According to HSE06 hybrid DFT, BaPbTi2O6 (space group P4mm) (on the lattice of SrPbTi2O6) has a calculated minimum direct band gap of 3.098 eV. At the PBE0@PBE level, alpha-B (under uniaxial strain of +3% in the [1-100] direction) shows a calculated minimum direct band gap of 3.221 eV. Measurements on B (amorphous) find a smallest direct gap of 1.38 eV (film, from spectral dependence of imaginary permittivity, optical constants). According to rev-vdW-DF2, ordered W0.5Mo0.5SSe (space group P-6m2, hexagonal) (+2.4% (0001) biaxial strain) (remark: doubtful: the gap is so narrow that the bands may be crossed or inverted) has a calculated minimum direct band gap of 0.287 eV. When W0.5Mo0.5SSe (alloy, P63/mmc) is measured, the optical gap is 1.74 eV (nanostructure, UV-Vis absorbance). At the DFT (PBEsol) level, Ti3Si3N8 (space group P-6, hexagonal) shows a calculated minimum direct band gap of 2.127 eV. According to HSE06@PBE, beta-quartz GeO2 has a calculated minimum direct band gap of 4.924 eV. Measurements on GeO2 (rutile, P42/mnm) find a band gap of 4.68 eV. According to AM05, Cs2PbO3 (space group Cmc2_1, orthorhombic) (+2% strain along the [001] axis, no transverse cell relaxation) has a calculated minimum direct band gap of 1.289 eV. At the DFT-LDA level, CdHgCl4 (space group P-4m2) shows a calculated minimum direct band gap of 1.639 eV. According to PBE+D3, LaLuO3 (space group C2/m, monoclinic) (under uniaxial strain of -1.5% in the [010] direction) has a calculated minimum direct band gap of 3.951 eV. Experiment gives LaLuO3 (Pnma) an optical gap of 5.6 eV (at an unstated temperature, on a single crystal). According to PBE0, In3PAs2 (space group P3m1, trigonal) has a calculated minimum direct band gap of 1.075 eV. Measurements on In3PAs2 (alloy, F-43m) find a band gap of 0.7 eV (0 K, transmission edge and photoluminescence). At the HSE06@PBE level, zinc-blende ZnS (space group F-43m) (+3% biaxial strain in the (001) plane) shows a calculated minimum direct band gap of 2.912 eV. In experiments on unstrained ZnS (zinc blende, F-43m), the band gap is 3.7 eV. At the HSE06 hybrid DFT level, ordered SrZr0.5Ti0.5O3 (space group I4/m, tetragonal) (under uniaxial strain of -1.5% in the [110] direction) shows a calculated minimum direct band gap of 4.197 eV. At the DFT (PBE) level, Ag2PbO2 (space group C2/c, monoclinic) (+1.5% (001) biaxial strain) shows a calculated minimum direct band gap of 1.719 eV. At the vdW-DF-cx level, Pb2HfSnO6 (space group Pmm2, orthorhombic) shows a calculated minimum direct band gap of 2.023 eV. According to DFT (PBE), epsilon-MoO3 has a calculated minimum direct band gap of 2.691 eV. Experiment gives MoO3 (orthorhombic alpha-MoO3, Pnma) a smallest direct gap of 3.2 eV (nanostructure, diffuse reflectance spectroscopy). According to B3LYP, Sn3S4Se2 (space group P-3m1) (+0.75% biaxial strain in the (0001) plane) has a calculated minimum direct band gap of 2.236 eV. At the HSE06 hybrid DFT level, InAlBN3 (space group P3m1) shows a calculated minimum direct band gap of 1.965 eV. According to DFT-LDA, rock-salt NaF (space group Fm-3m) has a calculated minimum direct band gap of 6.401 eV. In the lab, it shows a band gap of 11.6 eV (NaCl structure). According to GW (G0W0@PBE), LuTaO4 (space group P-4m2) (remark: doubtful) has a calculated minimum direct band gap of 2.701 eV. According to r2SCAN+D3(BJ), ordered MoS1.25Se0.75 (space group P3m1, trigonal) (-1% (0001) biaxial strain) has a calculated minimum direct band gap of 0.885 eV. According to HSE06 hybrid DFT, GeSc2SeTe3 (space group Imm2, orthorhombic) (+3% (100) biaxial strain) has a calculated minimum direct band gap of 1.238 eV. At the HSEsol level, Mg2HgSeTe2 (space group P3m1, trigonal) shows a calculated minimum direct band gap of 1.331 eV. According to AM05, KCaZrBiO6 (space group F-43m, cubic) (lattice fixed to that of KCaZrNbO6) has a calculated minimum direct band gap of 1.858 eV. According to DFT (PBEsol), SbGaS2Te (space group Imm2, orthorhombic) (at 3 GPa) has a calculated minimum direct band gap of 0.204 eV. At the DFT (PBEsol) level, Li2HCl (space group R-3m) (+3% uniaxial strain along [1-100]) shows a calculated minimum direct band gap of 3.733 eV. At the DFT (PBE) level, cubic SrTiO3 (+2% strain along the [110] axis, no transverse cell relaxation) shows a calculated minimum direct band gap of 2.108 eV. In experiments on unstrained SrTiO3 (Pm-3m), the smallest direct gap is 3.85 eV (spectroscopic ellipsometry at room temperature). According to HSE06@PBE, CsYCdSe3 (space group Cmcm, orthorhombic) (shear strain of +3.6% between the [010] and [001] directions) has a calculated minimum direct band gap of 3.074 eV. When CsYCdSe3 (Cmcm) is measured, the optical gap is 2.54 eV (for light along the 11.1 Å axis, at an unstated temperature, by optical absorption, on a single crystal). At the HSE06@PBE level, elpasolite Cs2LiYCl6 (space group Fm-3m, cubic) shows a calculated minimum direct band gap of 6.557 eV. In experiments on Cs2LiYCl6 (Fm-3m), the band gap is 7.5 eV (estimate from optical spectroscopy). According to HSE06@PBE, ordered GaTe0.5Se0.5 (space group R3m, rhombohedral) (-2.25% (0001) biaxial strain) has a calculated minimum direct band gap of 1.363 eV. In experiments on GaTe0.5Se0.5 (alloy, monoclinic, C2/m), the band gap is 1.8 eV (nanostructure, photoluminescence). According to GW (G0W0@PBE), GaBAs2 (space group R3m, rhombohedral) (+1% (10-10) biaxial strain) has a calculated minimum direct band gap of 0.752 eV. At the HSE06@PBE level, AlBN2 (space group R3m, rhombohedral) (at 10 GPa) shows a calculated minimum direct band gap of 5.381 eV. At the B3LYP level, ordered Si0.5Ge0.5 (space group Pmm2, orthorhombic) shows a calculated minimum direct band gap of 1.875 eV. At the GW (G0W0@PBE) level, BaSrHf2O6 (space group Amm2) shows a calculated minimum direct band gap of 5.472 eV.